Calculated properties

w-boron nitride (space group P63mc, hexagonal), compare: structure by DFT (PBEsol) → PBEsol equilibrium volume 5.88 Å³/atom, PBEsol formation energy -1.331 eV per atom; vs lab value: formation enthalpy = -263.2 kJ/mol (powder, 298.15 K, fluorine bomb calorimetry); BN (F-43m): volume = 5.91 Å³/atom (diffraction)